{"compound": "LiNbPt2", "space_group": "P4/mmm", "system": "-1% biaxial strain in the (001) plane", "method": "DFT (PBEsol)", "mean atomic volume [Å^3/atom]": 14.1}
{"compound": "orthorhombic BaCu2Se2", "method": "MACE-MPA-0 (machine-learned potential)", "mean atomic volume [Å^3/atom]": 22.4, "experiment": "volume = 21.78 Å³/atom (diffraction)"}
{"compound": "TiSiO4", "space_group": "P21, #4", "method": "hybrid DFT (HSE06)", "mean atomic volume [Å^3/atom]": 18.1}
{"compound": "CaS2C2O6F6", "space_group": "R-3", "system": "+2.4% biaxial strain in the (0001) plane", "method": "r²SCAN+D3(BJ)", "remark": "doubtful: the pseudopotential, basis or grid may have caused an error", "mean atomic volume [Å^3/atom]": 15.0}
{"compound": "La3Cu4Si4", "space_group": "I-43m", "method": "DFT (PBEsol)", "mean atomic volume [Å^3/atom]": 18.8}
{"compound": "tetragonal CHN", "space_group": "I4mm", "method": "DFT (LDA)", "remark": "doubtful: it relaxed to a cell whose proportions differ from the given one's by over 8%", "mean atomic volume [Å^3/atom]": 10.5}
{"compound": "V4InAlC2", "space_group": "P-6m2, #187", "method": "DFT (r2SCAN)", "mean atomic volume [Å^3/atom]": 12.6}
{"compound": "orthorhombic MnCoSi", "space_group": "Pnma", "system": "+2% uniaxial strain along [010]", "method": "MACE-MPA-0 (machine-learned potential)", "mean atomic volume [Å^3/atom]": 12.0, "experiment": "unstrained MnCoSi (Pnma): volume = 12.34 Å³/atom (diffraction)"}
{"compound": "TiNb2WC4", "space_group": "R3m, #160", "method": "HSE12s", "mean atomic volume [Å^3/atom]": 10.5}
{"compound": "Y3Sc3Al2N8", "space_group": "R3m, #160", "system": "uniaxial strain ε = -1.5% along [1-100]", "method": "hybrid DFT (HSE06)", "mean atomic volume [Å^3/atom]": 11.6}
{"compound": "Ba3Lu2O6", "space_group": "I4/mmm, #139", "method": "MACE-MPA-0 (machine-learned potential)", "mean atomic volume [Å^3/atom]": 18.4}
{"compound": "PtSn4-type IrSn4", "system": "ε_biax = -3.6% in the (010) plane", "method": "CHGNet 0.3.0 (machine-learned potential)", "mean atomic volume [Å^3/atom]": 23.8, "experiment": "unstrained IrSn4 (I41/acd): volume = 22.66 Å³/atom (diffraction)"}
{"compound": "La3TiAl2O9", "space_group": "P-3m1, #164", "system": "ε_biax = +1.5% in the (11-20) plane", "method": "MACE-MPA-0 (machine-learned potential)", "mean atomic volume [Å^3/atom]": 11.7}
{"compound": "Rh8Cu", "space_group": "I4/mmm, #139", "system": "external pressure of 4 GPa", "method": "DFT (r2SCAN)", "mean atomic volume [Å^3/atom]": 13.4}
{"compound": "Sc12AlSn3", "space_group": "P4/mmm, #123", "method": "DFT (PBEsol)", "mean atomic volume [Å^3/atom]": 21.7}
{"compound": "Sr2Zn4GeSi3", "space_group": "P-4m2", "system": "-1% biaxial strain in the (001) plane", "method": "DFT (PBEsol)", "mean atomic volume [Å^3/atom]": 18.7}